First-principles data

Within TM, ordered Hf₀.₅Zr₀.₅As₀.₅P₀.₅ [No. 187] is found to have a V/N of 18.7 Å3/atom. Within HISS, ordered Ba₀.₅Ca₀.₅O [No. 123] is found to have a V/N of 17.8 Å3/atom. Within r²SCAN, HgS [R3m] is found to have a V/N of 26.1 Å3/atom. When HgS (F-43m) is measured, the volume is 25.05 Å³/atom (diffraction). Te [No. 221] (at 1.5 GPa) was studied in vdW-DF3-opt2, where its V/N equals 31.4 Å3/atom. In experiments on Te (P3121) at ambient pressure, the volume is 33.94 Å³/atom (diffraction). Mg4ZnGa [P4/mmm] (+1.5% uniaxial strain along [100]) was studied in PBEsol, where its V/N equals 19.6 Å3/atom. Within PBEsol, BaSrRh2O6 [P3m1] (+1.2% biaxial strain in the (0001) plane) is found to have a V/N of 14.1 Å3/atom. Within MEAM (force field), CoFe₆Mn [No. 25] is found to have a V/N of 11.7 Å3/atom. ordered Mg₀.₁₂₅Cd₀.₈₇₅S₀.₆₂₅Se₀.₃₇₅ [No. 156] was studied in SevenNet-0 (machine-learned potential), where its V/N equals 27.2 Å3/atom. Mn6CN2 [P-31m] (at 10 GPa) was studied in MACE-MPA-0 (machine-learned potential), where its V/N equals 8.7 Å3/atom. V₅Se₂ [No. 139] was studied in optPBE-vdW, where its V/N equals 16.1 Å3/atom. Zn₂PdK₂Cl₈ [No. 12] was studied in r²SCAN (remark: doubtful: it relaxed to a cell whose proportions differ from the given one's by over 8%), where its V/N equals 26.8 Å3/atom. Within MACE-MPA-0 (machine-learned potential), Ni3Cd4 [R-3m] is found to have a V/N of 18.9 Å3/atom. Sc₄ZnAs₄S [No. 160] was studied in MACE-MPA-0+D3(BJ) (machine-learned potential), where its V/N equals 26.7 Å3/atom. Within PET-OMAD-S (machine-learned potential), InAuCa [No. 62] (at 1 GPa) is found to have a V/N of 22.9 Å3/atom. When InAuCa (Pnma) at ambient pressure is measured, the volume is 23.72 Å³/atom (diffraction). Within LDA, Hg₆S₄SeTe [No. 156] (-2% uniaxial strain along [11-20]) is found to have a V/N of 26.6 Å3/atom. Pd₁₈Ta₂InCd₃ [No. 107] was studied in PET-OMAD-S (machine-learned potential), where its V/N equals 15.3 Å3/atom.